Computed values

tetragonal Al2Ru4TaTi [P4/mmm] by HSE06 -> theoretical E_g 0.00 eV
rhombohedral AlSCl [R3m] by r²SCAN+D3(BJ) -> lowest optical-branch frequency at the BZ center (negative for an imaginary mode) 82.60 cm-1, lattice thermal conductivity (κ_xx + κ_yy + κ_zz)/3 at room temperature 8.497 W/(m K), phonon thermal conductivity κ_ph in the plane normal to c at room temperature 11.99 W/(m K), lattice thermal conductivity (κ_xx + κ_yy + κ_zz)/3 at room temperature with one isotope per element 8.733 W/(m K)
monoclinic AlIn3P4 [Pm] by HSE06 -> theoretical E_g (direct) 1.985 eV; vs observed: AlIn3P4 (alloy, P63mc): band gap = 2.05 eV (nanostructure, 300 K, cathodoluminescence)
tetragonal CuAg2W [P4/mmm] by PET-OMat-S (machine-learned potential) -> Hill-averaged shear modulus G_H 39.01 GPa, E_Hill 107.3 GPa, stiffness matrix element C11 262.2 GPa, stiffness matrix element C12 77.01 GPa, stiffness matrix element C13 114.5 GPa, stiffness matrix element C33 166.1 GPa
orthorhombic Al5Hf [Cmmm], uniaxially strained by +1% along [001] by r2SCAN (remark: without LO-TO splitting) -> ω_max(Γ) 325 cm-1
tetragonal AlAg6In [P4/mmm] by PBEsol -> volume 17.0 Å³/atom
trigonal AlWN2 [P3m1] by HSE06 -> theoretical E_g 0.00 eV
Ca2PF [Pmmn], +1% biaxial strain in the (001) plane by r2SCAN -> volume 21.4 Å³/atom
tetragonal Rh5Ag2 [I4/mmm] by r2SCAN -> lowest optical-branch frequency at the BZ center (negative for an imaginary mode) 65.89 cm-1
V2Ga [I4/mmm], on the lattice of V2Al by PBEsol -> electronic DOS in a window of about ±0.2 eV centered on the Fermi energy 0.849 states/eV per atom, average Fermi velocity 2.880 10⁵ m/s, Drude ħω_p (rms average over x, y and z) 3.983 eV, in-plane Drude plasma frequency 4.679 eV, mean ρ_0 × λ over crystal directions 10.39 10⁻¹⁶ Ω m², ρλ perpendicular to the c-axis 7.508 10⁻¹⁶ Ω m²
rocksalt MgSe [Fm-3m] by LDA -> theoretical E_g 1.70 eV; vs observed: MgSe (zincblende, F-43m): band gap = 4.0 eV
AlS [Fmm2] by RPA@r²SCAN -> formation energy from the elements -1.18 eV/atom